Simulation summary

PET-OMat-S (machine-learned potential) predicts that CaMnF6 (Fm-3m) has a bulk modulus of 60 GPa.

PBEsol predicts that Cs$_{2}$Ga$_{3}$ (I4/mmm, no. 139) has a bulk modulus of 20 GPa.

r²SCAN gives V3Mn2ReCo3Pt3 (P-1) (remark: doubtful) a bulk modulus of 182 GPa.

LDA predicts that MgPt$_{3}$O$_{8}$ (R$\bar{3}$m, no. 166) has a bulk modulus of 80 GPa.

PET-OMat-S (machine-learned potential) gives WRu$_{3}$SiGe (I4/mmm, no. 139) a bulk modulus of 252 GPa.

PBEsol gives ordered Mg$_{0.5}$Zn$_{0.5}$TlF$_{3}$ (P4/mmm, no. 123) a bulk modulus of 80 GPa.

r²SCAN gives Cs$_{2}$MgMnF$_{6}$ (P4/mmm, no. 123) a bulk modulus of 72 GPa.

r²SCAN gives Ca$_{4}$PdPt$_{3}$In$_{2}$ (P1, no. 1) a bulk modulus of 74 GPa.

PET-OMat-S (machine-learned potential) gives V4InC2As (P-6m2) a bulk modulus of 161 GPa.

PBEsol gives ScZrPSe (R3m, no. 160) a bulk modulus of 109 GPa.

MACE-MPA-0 (machine-learned potential) predicts that Mn$_{3}$Co$_{2}$Ge$_{3}$ (P6$_{3}$/mcm, no. 193) has a bulk modulus of 116 GPa.

PET-MAD-S 1.6 (machine-learned potential) predicts that Nb$_{4}$AlGeC$_{2}$ (P$\bar{6}$m2, no. 187) has a bulk modulus of 182 GPa.

rVV10 predicts that ordered MoSe$_{0.5}$Te$_{1.5}$ (P2/m, no. 10) has a bulk modulus of 42 GPa.

PBEsol predicts that Y$_{2}$GaSn$_{2}$ (C2/m, no. 12) has a bulk modulus of 69 GPa.

PBEsol predicts that IrCo$_{4}$Ag$_{3}$ (P3m1, no. 156) has a bulk modulus of 188 GPa.

r²SCAN gives antiperovskite Ba$_{3}$SnO (Pm$\bar{3}$m, no. 221) a bulk modulus of 41 GPa.

PBEsol gives TiPtO$_{4}$ (I4$_{1}$md, no. 109) a bulk modulus of 244 GPa.

PET-OMat-S+D3(BJ) (machine-learned potential) gives NaAgTeI6 (R3) a bulk modulus of 15 GPa.

r²SCAN gives Ba$_{6}$Au$_{3}$As$_{2}$P (Immm, no. 71) a bulk modulus of 40 GPa.

PET-OMat-S (machine-learned potential) gives Sn4Si9C (Cm) a bulk modulus of 67 GPa.

MACE-MPA-0 (machine-learned potential) predicts that PbBi$_{2}$O$_{6}$ (P$\bar{3}$1m, no. 162) has a bulk modulus of 66 GPa.

PBEsol gives MnFeZnAl (Pmmm, no. 47) a bulk modulus of 147 GPa.

Experimentally, Mg2GeO4 (Pnma) has a bulk modulus of 120 GPa (Brillouin spectroscopy). SevenNet-l3i5 (machine-learned potential) predicts that magnesium orthogermanate (Mg$_{2}$GeO$_{4}$) (R$\bar{3}$, no. 148) has a bulk modulus of 98 GPa.

When WN (P-6m2) is measured, the bulk modulus is 383 GPa. PBEsol gives delta-tungsten mononitride (P$\bar{6}$m2, no. 187) a bulk modulus of 407 GPa.

SevenNet-0 (machine-learned potential) predicts that Sc2Cr2CSi2 (C2/m) has a bulk modulus of 103 GPa.

PET-OMat-S (machine-learned potential) gives Co$_{3}$Pt$_{3}$Ni$_{2}$ (Immm, no. 71) a bulk modulus of 157 GPa.

PET-MAD-S 1.6 (machine-learned potential) gives Ti$_{3}$Pd$_{3}$SiGe$_{2}$ (P$\bar{6}$2m, no. 189) a bulk modulus of 159 GPa.

PBEsol predicts that Ti$_{6}$RhCu (I4/mmm, no. 139) has a bulk modulus of 142 GPa.

PBEsol gives Ti$_{2}$CoNiSi$_{2}$ (Pmc2$_{1}$, no. 26) a bulk modulus of 193 GPa.

MACE-MPA-0 (machine-learned potential) predicts that V$_{4}$CrMn (P4/mmm, no. 123) has a bulk modulus of 228 GPa.

PBEsol gives Ta$_{2}$V$_{2}$GaGe (C2/m, no. 12) a bulk modulus of 201 GPa.

MACE-MPA-0 (machine-learned potential) gives ordered GdNi$_{4}$Si$_{0.5}$Ge$_{0.5}$ (Immm, no. 71) a bulk modulus of 151 GPa.